[r²SCAN+SOC] LaNiCoSn2 (P4/nmm): density of states within about 0.2 eV of the Fermi level = 0.704 states/eV per atom, largest spin moment on one atom = 1.239 μB, largest orbital moment on one atom, in size = 0.069 μB
[LAK] BaWO4 (barium tungsten oxide) (I4_1/amd): volume = 19.5 Å³ per atom
[BLYP] YPd2Al (P6_3/mmc): volume = 19.9 Å³ per atom
[PBEsol+D3(BJ)] Kr (krypton) (Im-3m): computed band gap = 7.15 eV [experiment: Kr (Fm-3m): band gap = 11.59 eV]
[r²SCAN+rVV10] Hf4MoSe8Te2 (P3m1): density of states within about 0.4 eV of the Fermi level = 0.323 states/eV per atom
[PET-MAD-S 1.6 (machine-learned potential)] MgInB4 (P6/mmm) (remark: doubtful: it relaxed to a cell whose proportions differ from the given one's by over 8%; without LO-TO splitting): highest zone-center phonon frequency = 773 cm⁻¹
[WC] YNiMn (Pmma): density of states within about 0.2 eV of the Fermi level = 1.227 states/eV per atom
[rSCAN] TaW5Mo4 (P4/mmm), biaxially strained by +3% in the (001) plane, cell otherwise fixed (remark: doubtful): density of states within about 0.2 eV of the Fermi level = 0.526 states/eV per atom
[PBEsol] Sc2TeS (P4/mmm) (remark: without LO-TO splitting): highest zone-center phonon frequency = 293 cm⁻¹
[MACE-MPA-0 (machine-learned potential)] Ni7Pt2 (P-62m): bulk modulus = 203 GPa
[r2SCAN] Pb3SnSe4 (I4/mmm): formation energy = -0.61 eV per atom
[PBEsol+DMFT] Nb5C4N (R-3m): largest lasting moment of a d shell in the paramagnet = 0.091 μB, largest instantaneous moment of a d shell = 1.657 μB, mass enhancement of the quasiparticles = 1.069
[HSE06] Cd5HgS3TeSe2 (Cm), -0.8% biaxial strain in the (001) plane: volume = 28.1 Å³ per atom
[PBEsol] USb2 (uranium diantimonide) (Pa-3) (remark: without LO-TO splitting): highest zone-center phonon frequency = 137 cm⁻¹
[r²SCAN-L] LaP2 (lanthanum diphosphide) (Fm-3m): computed band gap = 0.00 eV
[r2SCAN] Cd3ZnSTeSe2 (Amm2): volume = 27.7 Å³ per atom
[PBEsol] CoAg3Sn4 (P-3m1) (remark: without LO-TO splitting): highest zone-center phonon frequency = 225 cm⁻¹
[vdW-DF-cx] AgBGeS4 (I-4): hole mass (harmonic mean over directions) = 1.645 m_e
[HSE06] Y4SnSbS2 (P2/m): volume = 25.4 Å³ per atom
[r²SCAN+D3(BJ)] CIn4Cl6O (R3m), at p = 1 GPa: density = 3.648 g/cm³, mean distance to the nearest neighbour = 2.174 Å, mean distance from the In site to its first shell of neighbours = 2.494 Å
[optPBE-vdW] In2Ga2PSb3 (P3m1), -0.8% (0001) biaxial strain: energy relative to the unstrained cell = 1.149 meV/atom, mean in-plane stress, positive in tension = -0.710 GPa
[r2SCAN] Ti2Fe7 (Fmmm) (remark: doubtful): volume = 12.9 Å³ per atom
[SCAN] CaV2O4 (Fd-3m): largest spin moment on one atom = 1.850 μB [experiment: CaV2O4 (monoclinic distorted CaFe2O4-type, P21/c): ordered moment = 1.01 μB (single crystal, for V, 6 K, single-crystal neutron diffraction)]
[HSE06] Pt8Ag (I4/mmm) (remark: doubtful: it includes the strain energy of another functional's geometry): formation energy = 0.04 eV per atom